## Zn3Si2O7 (C222_1)
DFT (r2SCAN) results
volume: 12 A^3/atom

## ordered Na0.5Li0.5C6 (P6/mmm)
DFT (r2SCAN) results
volume: 9 A^3/atom

## V2WO6 (P321)
r2SCAN+U results
volume: 11 A^3/atom
observed: V2WO6 (P42/mnm): volume = 10.54 Å³/atom (diffraction)

## SbTe2 (P2_1/c)
r2SCAN+rVV10 results
volume: 34 A^3/atom

## LiScMg2B8 (P6/mmm)
DFT (r2SCAN) results
volume: 10 A^3/atom

## LiAsP2S6 (R3)
DFT (r2SCAN) results
volume: 22 A^3/atom

## NaTl2LaS3 (P21/m)
r2SCAN+rVV10 results
volume: 28 A^3/atom

## Ti2O3 (C2/c)
r2SCAN+U results
volume: 11 A^3/atom
observed: Ti2O3 (R-3c): volume = 10.44 Å³/atom (diffraction)

## RhVO4 (P4_3)
DFT (r2SCAN) results
volume: 10 A^3/atom

## Ba3PdSc2O7 (P4/mmm)
DFT (r2SCAN) results
volume: 16 A^3/atom

## HgPt2O6 (Pnnm)
DFT (r2SCAN) results
volume: 12 A^3/atom

## BaZn2P2 (P-3m1)
DFT (r2SCAN) results
volume: 22 A^3/atom
observed: BaZn2P2 (I4/mmm): volume = 21.37 Å³/atom (diffraction)